First-principles data

* Ga2AlSe2S2 (P63/mmc): hybrid DFT (HSE06) computed bandgap 2.32 eV
* PaW2 (Fd-3m): DFT (r2SCAN) computed bandgap 0.00 eV
* MgZnAl4O8 (Pmma): an optimally tuned hybrid with spin-orbit coupling computed bandgap 8.19 eV
* Na2Mg2Zr8In3N4 (P3m1): DFT (PBEsol) computed bandgap 0.00 eV
* Cs7SiAs7SeS14 (P1, No. 1): hybrid DFT (HSE06) computed bandgap 2.72 eV
* magnesium aluminate spinel (Fd-3m, No. 227): hybrid DFT (HSE06) computed bandgap 7.23 eV
* Zn7AlOF15 (Pmm2, No. 25): hybrid DFT (HSE06) computed bandgap 4.58 eV
* CaHg2F6 (calcium mercury fluoride) (P-62m, No. 189): r²SCAN+rVV10 computed bandgap 2.29 eV
* Rb13Ag2P5 (rubidium silver phosphide) (P6_3/mmc, No. 194): hybrid DFT (HSE06) computed bandgap 0.74 eV
* LaNbO4 (lanthanum niobate) (P2_1/c, No. 14): hybrid DFT (HSE06) computed bandgap 4.73 eV [experimental value: LaNbO4 (C2/c): optical gap 4.35 eV (from a fit that allows for excitons, at an unstated temperature, by diffuse reflectance, on a powder)]
* Zn2Be3Te5 (zinc beryllium telluride) (C2, No. 5): DD-r²SCANH with spin-orbit coupling computed bandgap 2.79 eV
* Sc6Pd16Ge7 (scandium palladium germanide) (Fm-3m, No. 225): DFT (r2SCAN) computed bandgap 0.00 eV
* Li2SnTeO6 (R3, No. 146): hybrid DFT (HSE06) computed bandgap 3.81 eV [experimental value: Li2SnTeO6 (Pnn2): band gap 4.0 eV]
* Ba2U2O7 (barium uranium oxide) (Fd-3m, No. 227): DFT (r2SCAN) computed bandgap 1.12 eV
* PdInSb (palladium indium antimonide) (P4/nmm, No. 129): DFT (r2SCAN) computed bandgap 0.00 eV
* Li2Ba3(O2)4 (P-1): hybrid DFT (HSE06) computed bandgap 4.31 eV